Relaxed structures from a DFT study of Ni on Al's site in AlSb (F-43m)

They can include metastable forms and reference structures, such as a clean host or a free molecule. Learned potentials proposed many of the starting structures, and made any amorphous part.

A periodic cell (Al26NiSb27, charge +1), relaxed in HSE06:
54
Lattice="9.2372 0 -9.2372 0 9.2372 -9.2372 9.2372 9.2372 0" pbc="T T T"
Sb 16.989 17.043 -17.002
Sb 10.819 10.638 -16.886
Sb 13.869 13.873 -16.939
Al 9.255 6.224 -15.415
Al 9.284 12.274 -15.393
Sb 13.855 10.821 -13.856
Sb 16.941 13.872 -13.868
Sb 13.857 16.932 -13.853
Sb 10.791 7.688 -13.82
Sb 7.72 10.779 -13.834
Sb 10.773 13.876 -13.838
Al 6.166 6.167 -12.307
Al 9.246 9.232 -12.293
Al 6.168 12.325 -12.306
Al 12.303 12.335 -12.302
Sb 10.766 4.548 -10.759
Sb 7.715 7.679 -10.761
Sb 13.816 7.678 -10.79
Sb 16.879 10.627 -10.84
Sb 4.639 10.777 -10.754
Sb 10.769 10.794 -10.768
Sb 7.695 13.88 -10.779
Sb 13.846 13.87 -10.769
Sb 10.708 17.044 -10.722
Ni 9.238 0.176 -9.235
Al 9.238 6.114 -9.235
Al 3.057 6.225 -9.212
Al 15.415 6.218 -9.25
Al 6.181 9.23 -9.229
Al 12.292 9.227 -9.248
Al 3.077 12.273 -9.197
Al 9.234 12.346 -9.239
Al 15.402 12.271 -9.248
Sb 7.718 4.547 -7.704
Sb 4.656 7.687 -7.681
Sb 10.764 7.676 -7.71
Sb 7.705 10.794 -7.705
Sb 13.831 10.77 -7.713
Sb 10.776 13.877 -7.697
Al 6.166 0.057 -6.157
Al 6.175 6.102 -6.176
Al 12.314 6.164 -6.16
Al 9.225 9.227 -6.182
Al 6.171 12.336 -6.172
Al 12.308 12.327 -6.165
Al 3.14 9.207 -6.097
Sb 7.683 7.68 -4.655
Sb 4.619 4.598 -4.618
Sb 10.76 10.77 -4.644
Al 6.083 9.188 -3.152
Al 3.079 0.057 -3.073
Al 3.059 6.102 -3.064
Al 9.227 6.217 -3.061
Al 9.219 12.273 -3.078

A periodic cell (Al26NiSb27, charge +1), relaxed in DD-RSH-CAM:
54
Lattice="9.2372 0 -9.2372 0 9.2372 -9.2372 9.2372 9.2372 0" pbc="T T T"
Al 12.302 12.276 -18.44
Sb 13.843 13.856 -16.952
Sb 16.962 16.995 -16.989
Sb 10.812 10.678 -16.878
Al 9.219 6.227 -15.424
Al 9.302 12.29 -15.383
Al 15.389 12.34 -15.406
Sb 13.855 10.792 -13.855
Sb 16.933 13.873 -13.876
Sb 13.858 16.94 -13.854
Sb 10.782 7.685 -13.836
Sb 7.708 10.774 -13.839
Sb 10.781 13.875 -13.832
Al 6.161 6.176 -12.31
Al 9.246 9.241 -12.306
Al 6.178 12.34 -12.301
Al 12.321 12.339 -12.302
Al 18.414 12.289 -12.324
Sb 10.753 4.54 -10.771
Sb 7.712 7.683 -10.762
Sb 13.812 7.672 -10.795
Sb 16.9 10.665 -10.836
Sb 4.638 10.772 -10.766
Sb 10.774 10.787 -10.772
Sb 7.703 13.886 -10.766
Sb 13.871 13.852 -10.756
Sb 10.751 16.994 -10.726
Al 15.415 12.271 -9.266
Ni 9.238 0.151 -9.236
Al 9.238 6.122 -9.237
Al 3.078 6.213 -9.238
Al 15.395 6.212 -9.233
Al 6.175 9.237 -9.227
Al 12.297 9.234 -9.244
Al 9.236 12.345 -9.236
Sb 7.724 4.54 -7.701
Sb 4.661 7.672 -7.676
Sb 10.762 7.679 -7.707
Sb 7.7 10.787 -7.698
Sb 13.838 10.767 -7.707
Sb 10.772 13.885 -7.705
Al 6.171 0.04 -6.169
Al 6.189 6.108 -6.166
Al 12.315 6.175 -6.159
Al 9.228 9.24 -6.167
Al 12.298 12.338 -6.174
Al 3.132 9.221 -6.12
Sb 4.616 4.59 -4.617
Sb 7.692 7.681 -4.639
Sb 10.768 10.772 -4.633
Al 3.07 0.042 -3.065
Al 3.047 6.112 -3.071
Al 9.257 6.224 -3.05
Al 6.101 9.214 -3.121

A periodic cell (Al26NiSb27, charge +1, net moment 2 μB), relaxed in DD-RSH-CAM:
54
Lattice="9.2372 0 -9.2372 0 9.2372 -9.2372 9.2372 9.2372 0" pbc="T T T"
Al 12.317 12.308 -18.436
Sb 16.952 16.95 -16.971
Sb 10.83 10.738 -16.882
Sb 13.849 13.861 -16.933
Al 9.211 6.201 -15.412
Al 9.296 12.309 -15.378
Al 15.391 12.34 -15.401
Sb 13.854 10.788 -13.856
Sb 16.926 13.866 -13.868
Sb 13.857 16.936 -13.854
Sb 10.782 7.67 -13.846
Sb 7.708 10.773 -13.846
Sb 10.787 13.865 -13.84
Al 6.16 6.18 -12.314
Al 9.249 9.239 -12.312
Al 6.167 12.332 -12.304
Al 12.321 12.338 -12.306
Al 18.416 12.307 -12.331
Al 9.264 15.437 -12.299
Sb 10.755 4.548 -10.773
Sb 7.713 7.682 -10.765
Sb 13.833 7.669 -10.792
Sb 16.886 10.727 -10.828
Sb 4.626 10.767 -10.764
Sb 10.771 10.785 -10.77
Sb 7.695 13.878 -10.779
Sb 13.864 13.86 -10.774
Sb 10.761 16.95 -10.741
Al 15.397 12.303 -9.275
Ni 9.24 0.144 -9.234
Al 9.237 6.126 -9.235
Al 3.08 6.193 -9.249
Al 15.394 6.192 -9.222
Al 6.168 9.236 -9.226
Al 12.308 9.236 -9.247
Al 9.236 12.355 -9.236
Sb 7.717 4.546 -7.701
Sb 4.642 7.671 -7.682
Sb 10.763 7.683 -7.706
Sb 7.703 10.785 -7.7
Sb 13.849 10.765 -7.707
Sb 10.78 13.875 -7.693
Al 6.175 0.025 -6.171
Al 3.071 3.095 -6.167
Al 6.183 6.12 -6.172
Al 12.315 6.179 -6.156
Al 9.224 9.237 -6.159
Al 3.114 9.23 -6.126
Sb 4.62 4.599 -4.618
Sb 7.689 7.668 -4.626
Sb 10.767 10.77 -4.627
Al 3.064 0.026 -3.063
Al 3.053 6.12 -3.067
Al 6.12 9.231 -3.112

A periodic cell (Al26NiSb27, net moment 3 μB), relaxed in DD-RSH-CAM:
54
Lattice="9.2372 0 -9.2372 0 9.2372 -9.2372 9.2372 9.2372 0" pbc="T T T"
Al 12.282 12.296 -18.455
Sb 10.729 10.729 -16.981
Sb 13.835 13.835 -16.944
Sb 16.886 16.902 -16.884
Al 9.219 6.167 -15.377
Al 12.294 9.281 -15.418
Al 9.257 12.297 -15.429
Al 15.385 12.323 -15.388
Sb 10.777 7.71 -13.86
Sb 13.854 10.765 -13.856
Sb 10.767 13.836 -13.877
Sb 13.855 16.935 -13.856
Sb 7.704 10.788 -13.848
Sb 16.941 13.835 -13.836
Al 9.219 3.063 -12.283
Al 6.162 6.158 -12.312
Al 12.318 6.179 -12.316
Al 9.238 9.241 -12.313
Al 15.417 9.282 -12.295
Al 6.172 12.341 -12.303
Al 12.324 12.324 -12.326
Sb 10.784 4.619 -10.782
Sb 7.699 7.696 -10.773
Sb 13.861 7.71 -10.776
Sb 4.626 10.79 -10.772
Sb 10.78 10.784 -10.778
Sb 13.876 13.835 -10.769
Sb 7.709 13.881 -10.765
Sb 10.827 16.902 -10.824
Sb 16.978 10.734 -10.732
Al 6.191 3.064 -9.252
Al 3.097 6.166 -9.253
Al 9.238 6.151 -9.237
Al 15.38 6.166 -9.218
Al 6.159 9.242 -9.236
Al 12.316 9.241 -9.236
Al 9.238 12.325 -9.236
Ni 9.234 18.362 -9.24
Sb 7.693 4.621 -7.689
Sb 4.616 7.708 -7.695
Sb 10.774 7.696 -7.699
Sb 7.696 10.784 -7.693
Sb 13.849 10.79 -7.7
Sb 10.767 13.88 -7.706
Al 3.07 3.106 -6.166
Al 6.158 6.177 -6.153
Al 12.312 6.157 -6.162
Al 9.238 9.242 -6.157
Al 6.152 0.035 -6.15
Sb 4.62 4.622 -4.614
Sb 7.699 7.709 -4.612
Sb 10.774 10.79 -4.623
Al 3.087 0.035 -3.085
Al 9.258 6.166 -3.094

A periodic cell (Al26NiSb27, charge -1, net moment 2 μB), relaxed in DD-RSH-CAM:
54
Lattice="9.2372 0 -9.2372 0 9.2372 -9.2372 9.2372 9.2372 0" pbc="T T T"
Al 12.315 12.301 -18.437
Al 15.416 15.421 -18.441
Sb 16.963 16.972 -16.969
Sb 10.818 10.778 -16.893
Sb 13.863 13.865 -16.946
Al 12.328 9.242 -15.384
Al 9.275 12.301 -15.395
Al 15.389 12.325 -15.389
Al 12.323 15.386 -15.389
Al 18.438 15.423 -15.42
Al 15.415 18.442 -15.415
Sb 10.776 7.691 -13.86
Sb 7.699 10.776 -13.866
Sb 13.857 10.773 -13.854
Sb 16.948 13.862 -13.861
Sb 13.857 16.946 -13.854
Sb 10.766 13.865 -13.848
Al 12.304 6.147 -12.307
Al 9.24 9.235 -12.32
Al 15.386 9.243 -12.323
Al 6.167 12.31 -12.308
Al 12.322 12.324 -12.321
Al 18.433 12.294 -12.308
Al 9.271 15.42 -12.294
Al 15.391 15.385 -12.321
Al 12.296 18.442 -12.296
Sb 10.775 4.587 -10.776
Sb 7.7 7.692 -10.773
Sb 13.858 7.689 -10.779
Sb 4.609 10.777 -10.776
Sb 10.778 10.785 -10.776
Sb 16.908 10.757 -10.803
Sb 7.696 13.877 -10.778
Sb 13.85 13.863 -10.763
Sb 10.743 16.97 -10.748
Al 15.403 12.294 -9.277
Al 12.292 15.422 -9.272
Ni 9.25 0.093 -9.226
Al 9.237 6.131 -9.236
Al 6.154 9.235 -9.234
Al 12.321 9.233 -9.239
Al 9.236 12.332 -9.237
Sb 7.698 4.587 -7.698
Sb 4.615 7.689 -7.697
Sb 10.775 7.69 -7.699
Sb 7.697 10.785 -7.695
Sb 13.865 10.778 -7.698
Sb 10.777 13.877 -7.696
Al 6.168 6.147 -6.168
Al 9.235 9.233 -6.152
Al 12.307 12.311 -6.165
Sb 4.619 4.614 -4.617
Sb 7.695 7.69 -4.614
Sb 10.774 10.777 -4.608

A periodic cell (Al26NiSb27, charge -2, net moment 1 μB), relaxed in DD-RSH-CAM:
54
Lattice="9.2372 0 -9.2372 0 9.2372 -9.2372 9.2372 9.2372 0" pbc="T T T"
Al 12.278 12.279 -18.415
Al 15.424 15.419 -18.406
Sb 10.722 10.718 -16.982
Sb 16.991 16.98 -16.985
Sb 13.847 13.847 -16.946
Al 12.279 9.282 -15.427
Al 9.287 12.279 -15.427
Al 15.372 12.316 -15.373
Al 12.321 15.374 -15.381
Al 18.413 15.418 -15.42
Al 15.427 18.413 -15.426
Sb 10.77 7.694 -13.872
Sb 13.849 10.742 -13.853
Sb 7.692 10.777 -13.87
Sb 10.754 13.847 -13.857
Sb 13.852 16.947 -13.852
Sb 16.944 13.85 -13.848
Al 12.306 6.171 -12.3
Al 9.235 9.234 -12.325
Al 15.426 9.285 -12.28
Al 6.17 12.313 -12.299
Al 12.329 12.319 -12.331
Al 18.417 12.285 -12.28
Al 9.299 15.422 -12.277
Al 15.381 15.377 -12.319
Al 12.279 18.412 -12.275
Sb 10.778 4.599 -10.775
Sb 7.688 7.694 -10.773
Sb 13.878 7.696 -10.767
Sb 4.595 10.781 -10.779
Sb 10.782 10.779 -10.777
Sb 13.854 13.848 -10.755
Sb 7.701 13.88 -10.766
Sb 16.975 10.731 -10.728
Sb 10.716 16.986 -10.708
Al 15.425 12.286 -9.283
Al 12.283 15.421 -9.29
Ni 9.222 0.051 -9.232
Al 9.237 6.141 -9.234
Al 6.136 9.237 -9.232
Al 12.329 9.233 -9.23
Al 9.234 12.322 -9.23
Sb 7.694 4.606 -7.69
Sb 4.598 7.691 -7.694
Sb 10.775 7.695 -7.685
Sb 7.688 10.777 -7.684
Sb 13.872 10.78 -7.688
Sb 10.772 13.876 -7.696
Al 6.164 6.167 -6.155
Al 12.306 12.314 -6.16
Al 9.235 9.237 -6.131
Sb 4.615 4.621 -4.607
Sb 7.701 7.693 -4.589
Sb 10.781 10.781 -4.59

A periodic cell (Al26NiSb27, charge -3), relaxed in DD-RSH-CAM:
54
Lattice="9.2372 0 -9.2372 0 9.2372 -9.2372 9.2372 9.2372 0" pbc="T T T"
Al 12.26 12.255 -18.395
Al 15.456 15.462 -18.364
Sb 10.628 10.637 -17.087
Sb 13.85 13.847 -16.952
Sb 17.049 17.086 -17.026
Al 12.252 9.329 -15.461
Al 9.322 12.254 -15.453
Al 15.375 12.323 -15.367
Al 12.325 15.368 -15.386
Al 18.384 15.455 -15.438
Al 15.435 18.413 -15.42
Sb 10.776 7.709 -13.886
Sb 7.693 10.799 -13.869
Sb 10.759 13.848 -13.86
Sb 13.861 10.737 -13.849
Sb 16.96 13.843 -13.838
Sb 13.862 16.929 -13.85
Al 12.316 6.202 -12.294
Al 9.239 9.245 -12.335
Al 6.186 12.348 -12.291
Al 12.344 12.324 -12.336
Al 15.397 15.367 -12.316
Al 9.348 15.465 -12.251
Al 12.293 18.412 -12.276
Al 15.477 9.339 -12.231
Al 18.408 12.257 -12.244
Sb 10.793 4.604 -10.777
Sb 7.701 7.7 -10.773
Sb 13.902 7.715 -10.757
Sb 4.609 10.799 -10.783
Sb 10.783 10.789 -10.773
Sb 13.874 13.844 -10.751
Sb 7.714 13.924 -10.76
Sb 10.689 17.086 -10.658
Sb 17.1 10.646 -10.606
Al 15.465 12.259 -9.298
Al 12.277 15.453 -9.324
Al 9.242 6.133 -9.231
Al 6.141 9.245 -9.234
Al 12.345 9.249 -9.226
Al 9.244 12.352 -9.23
Ni 9.247 18.433 -9.227
Sb 7.698 4.605 -7.679
Sb 4.593 7.708 -7.697
Sb 10.782 7.702 -7.691
Sb 7.702 10.789 -7.689
Sb 13.88 10.799 -7.676
Sb 10.778 13.915 -7.694
Al 3.073 3.108 -6.16
Al 6.182 6.201 -6.154
Al 9.248 9.248 -6.126
Sb 4.628 4.653 -4.607
Sb 7.717 7.715 -4.567
Sb 10.796 10.798 -4.589

A periodic cell (Al26NiSb27, charge -3, net moment 2 μB), relaxed in DD-RSH-CAM:
54
Lattice="9.2372 0 -9.2372 0 9.2372 -9.2372 9.2372 9.2372 0" pbc="T T T"
Al 12.289 12.29 -18.408
Al 15.428 15.428 -18.403
Sb 10.736 10.728 -16.977
Sb 16.997 16.992 -16.976
Sb 13.863 13.859 -16.94
Al 12.294 9.29 -15.418
Al 9.305 12.289 -15.423
Al 15.383 12.31 -15.371
Al 12.325 15.378 -15.386
Al 18.423 15.423 -15.41
Al 15.43 18.427 -15.415
Sb 10.786 7.711 -13.875
Sb 7.706 10.796 -13.87
Sb 13.861 10.76 -13.85
Sb 16.952 13.859 -13.851
Sb 10.771 13.859 -13.848
Sb 13.862 16.942 -13.848
Al 12.314 6.182 -12.294
Al 9.249 9.236 -12.326
Al 15.431 9.296 -12.279
Al 6.175 12.325 -12.301
Al 12.34 12.31 -12.328
Al 18.422 12.294 -12.276
Al 9.311 15.43 -12.279
Al 15.4 15.376 -12.312
Al 12.297 18.428 -12.279
Sb 10.789 4.61 -10.773
Sb 7.704 7.712 -10.77
Sb 13.893 7.714 -10.769
Sb 4.607 10.797 -10.769
Sb 10.785 10.798 -10.771
Sb 7.705 13.9 -10.769
Sb 13.86 13.86 -10.758
Sb 16.987 10.739 -10.725
Sb 10.736 16.997 -10.709
Al 15.435 12.294 -9.288
Al 12.302 15.423 -9.286
Ni 9.239 0.048 -9.228
Al 9.243 6.137 -9.231
Al 6.149 9.237 -9.223
Al 12.34 9.239 -9.235
Al 9.246 12.335 -9.228
Sb 7.701 4.61 -7.685
Sb 4.601 7.71 -7.685
Sb 10.782 7.713 -7.691
Sb 7.704 10.798 -7.687
Sb 13.886 10.797 -7.69
Sb 10.789 13.895 -7.684
Al 3.084 3.085 -6.152
Al 6.182 6.181 -6.158
Al 9.24 9.239 -6.131
Sb 4.628 4.654 -4.608
Sb 7.707 7.714 -4.578
Sb 10.785 10.797 -4.587

A periodic cell (Al26NiSb27, charge +1, net moment 2 μB), relaxed in DD-RSH-CAM:
54
Lattice="9.2372 0 -9.2372 0 9.2372 -9.2372 9.2372 9.2372 0" pbc="T T T"
Sb 10.728 10.717 -16.982
Sb 13.829 13.834 -16.937
Sb 16.884 16.883 -16.879
Al 9.227 6.169 -15.372
Al 12.295 9.285 -15.416
Al 15.385 12.33 -15.388
Sb 10.784 7.701 -13.856
Sb 13.853 10.764 -13.857
Sb 10.775 13.834 -13.88
Sb 13.855 16.942 -13.856
Sb 7.71 10.784 -13.845
Sb 16.935 13.834 -13.832
Al 9.216 3.073 -12.284
Al 6.162 6.178 -12.31
Al 12.322 6.174 -12.317
Al 9.244 9.243 -12.313
Al 15.413 9.288 -12.298
Al 6.174 12.343 -12.301
Al 12.324 12.331 -12.325
Sb 10.78 4.613 -10.78
Sb 7.702 7.698 -10.77
Sb 13.86 7.702 -10.78
Sb 4.628 10.784 -10.765
Sb 10.783 10.78 -10.78
Sb 13.88 13.834 -10.774
Sb 7.711 13.871 -10.763
Sb 10.829 16.883 -10.829
Sb 16.979 10.721 -10.732
Al 6.19 3.073 -9.255
Al 12.282 3.069 -9.217
Al 3.099 6.17 -9.246
Al 9.237 6.159 -9.236
Al 15.377 6.168 -9.225
Al 6.159 9.245 -9.23
Al 12.317 9.244 -9.241
Al 9.239 12.324 -9.235
Ni 9.233 18.364 -9.24
Sb 7.695 4.613 -7.692
Sb 4.618 7.7 -7.691
Sb 10.772 7.699 -7.702
Sb 7.693 10.78 -7.692
Sb 13.849 10.784 -7.705
Sb 10.766 13.871 -7.707
Al 6.159 0.055 -6.155
Al 3.068 3.107 -6.168
Al 9.259 3.07 -6.191
Al 6.156 6.174 -6.152
Al 12.311 6.176 -6.163
Al 9.233 9.244 -6.158
Sb 4.621 4.606 -4.615
Sb 7.693 7.702 -4.614
Sb 10.767 10.784 -4.625
Al 3.08 0.056 -3.078
Al 9.25 6.167 -3.099

A periodic cell (Al26NiSb27, net moment 1 μB), relaxed in DD-RSH-CAM:
54
Lattice="9.2372 0 -9.2372 0 9.2372 -9.2372 9.2372 9.2372 0" pbc="T T T"
Al 15.404 15.415 -18.461
Al 12.309 12.307 -18.428
Sb 16.965 16.933 -16.966
Sb 10.813 10.756 -16.887
Sb 13.857 13.865 -16.934
Al 9.223 6.179 -15.403
Al 12.33 9.239 -15.372
Al 9.276 12.309 -15.392
Al 15.386 12.326 -15.385
Sb 7.71 10.771 -13.856
Sb 16.935 13.864 -13.856
Sb 13.853 16.95 -13.85
Sb 10.783 7.685 -13.847
Sb 13.853 10.773 -13.849
Sb 10.77 13.866 -13.845
Al 12.302 6.134 -12.302
Al 6.154 6.168 -12.31
Al 9.245 9.232 -12.31
Al 15.376 9.239 -12.327
Al 6.161 12.303 -12.306
Al 12.318 12.326 -12.315
Al 18.426 12.305 -12.304
Al 9.244 15.414 -12.3
Sb 10.768 4.578 -10.767
Sb 7.702 7.694 -10.763
Sb 13.847 7.684 -10.782
Sb 16.9 10.741 -10.804
Sb 4.609 10.772 -10.757
Sb 10.778 10.781 -10.774
Sb 7.692 13.856 -10.774
Sb 13.848 13.864 -10.766
Sb 10.737 16.933 -10.738
Al 15.4 12.304 -9.274
Ni 9.242 0.107 -9.225
Al 9.234 6.133 -9.232
Al 3.061 6.178 -9.24
Al 6.154 9.232 -9.222
Al 12.313 9.229 -9.241
Al 9.234 12.322 -9.232
Sb 7.7 4.579 -7.697
Sb 4.62 7.684 -7.682
Sb 10.765 7.692 -7.7
Sb 7.691 10.781 -7.688
Sb 13.858 10.771 -7.708
Sb 10.775 13.854 -7.689
Al 6.184 0.006 -6.182
Al 6.164 6.133 -6.162
Al 12.314 6.167 -6.153
Al 9.224 9.23 -6.152
Al 12.308 12.303 -6.157
Sb 4.615 4.597 -4.612
Sb 7.684 7.684 -4.617
Sb 10.757 10.772 -4.606
Al 3.046 0.006 -3.045

A periodic cell (Al26NiSb27, charge -1, net moment 2 μB), relaxed in HSE06 with forces of up to 0.15 eV/Å left:
54
Lattice="9.2372 0 -9.2372 0 9.2372 -9.2372 9.2372 9.2372 0" pbc="T T T"
Al 12.28 12.271 -18.436
Al 15.426 15.414 -18.433
Sb 10.741 10.688 -16.958
Sb 17.027 16.984 -16.993
Sb 13.844 13.851 -16.946
Al 12.303 9.256 -15.403
Al 9.276 12.277 -15.422
Al 15.385 12.32 -15.394
Al 12.314 15.384 -15.39
Al 18.466 15.413 -15.412
Al 15.437 18.448 -15.421
Sb 7.7 10.781 -13.858
Sb 13.837 10.777 -13.873
Sb 10.76 13.854 -13.861
Sb 16.937 13.871 -13.865
Sb 13.848 16.948 -13.855
Sb 10.79 7.689 -13.85
Al 12.328 6.156 -12.295
Al 9.241 9.232 -12.321
Al 15.379 9.263 -12.338
Al 6.165 12.316 -12.308
Al 12.316 12.323 -12.325
Al 18.44 12.306 -12.31
Al 9.274 15.418 -12.29
Al 15.386 15.394 -12.318
Al 12.274 18.453 -12.273
Sb 10.777 4.6 -10.774
Sb 7.696 7.698 -10.776
Sb 13.881 7.7 -10.768
Sb 4.608 10.78 -10.777
Sb 10.783 10.778 -10.775
Sb 16.899 10.754 -10.813
Sb 7.702 13.868 -10.773
Sb 13.84 13.874 -10.77
Sb 10.702 16.986 -10.687
Ni 18.416 9.319 -9.276
Al 15.404 12.31 -9.28
Al 12.286 15.42 -9.25
Al 9.24 6.149 -9.239
Al 6.146 9.234 -9.236
Al 12.334 9.238 -9.237
Al 9.241 12.322 -9.234
Sb 7.705 4.6 -7.704
Sb 4.615 7.694 -7.691
Sb 10.782 7.702 -7.7
Sb 7.695 10.778 -7.699
Sb 13.883 10.777 -7.699
Sb 10.79 13.853 -7.685
Al 3.096 3.066 -6.154
Al 6.179 6.16 -6.163
Al 9.24 9.238 -6.153
Sb 4.631 4.626 -4.617
Sb 7.706 7.702 -4.607
Sb 10.779 10.781 -4.606

A periodic cell (Al26NiSb27, charge -1, atomic moments summing to 1.5 μB), relaxed in r2SCAN+rVV10 with forces of up to 0.20 eV/Å left:
54
Lattice="9.2372 0 -9.2372 0 9.2372 -9.2372 9.2372 9.2372 0" pbc="T T T"
Al 12.281 12.264 -18.438
Al 15.43 15.43 -18.432
Sb 10.739 10.659 -16.963
Sb 17.04 17.029 -17.025
Sb 13.845 13.853 -16.949
Al 12.311 9.257 -15.395
Al 9.276 12.267 -15.426
Al 15.382 12.321 -15.396
Al 12.312 15.381 -15.394
Al 18.459 15.433 -15.422
Al 15.436 18.454 -15.421
Sb 7.696 10.785 -13.856
Sb 13.836 10.782 -13.869
Sb 10.754 13.855 -13.86
Sb 16.932 13.868 -13.866
Sb 13.846 16.942 -13.859
Sb 10.791 7.688 -13.847
Al 12.321 6.149 -12.292
Al 9.24 9.235 -12.32
Al 15.376 9.264 -12.341
Al 6.168 12.325 -12.301
Al 12.311 12.327 -12.325
Al 18.432 12.284 -12.301
Al 9.274 15.433 -12.284
Al 15.384 15.395 -12.318
Al 12.275 18.454 -12.278
Sb 10.77 4.585 -10.771
Sb 7.692 7.7 -10.775
Sb 13.876 7.696 -10.774
Sb 16.93 10.675 -10.782
Sb 4.606 10.779 -10.782
Sb 10.783 10.777 -10.773
Sb 7.704 13.878 -10.768
Sb 13.841 13.869 -10.769
Sb 10.678 17.024 -10.672
Ni 9.216 0.105 -9.253
Al 15.415 12.283 -9.288
Al 12.278 15.434 -9.255
Al 9.239 6.148 -9.241
Al 6.141 9.234 -9.236
Al 12.336 9.237 -9.237
Al 9.24 12.323 -9.233
Sb 7.709 4.584 -7.714
Sb 4.613 7.689 -7.688
Sb 10.781 7.7 -7.704
Sb 7.69 10.778 -7.7
Sb 13.878 10.78 -7.694
Sb 10.786 13.86 -7.686
Al 3.095 3.078 -6.153
Al 6.188 6.155 -6.17
Al 9.241 9.24 -6.156
Sb 4.636 4.63 -4.616
Sb 7.706 7.704 -4.611
Sb 10.78 10.783 -4.61
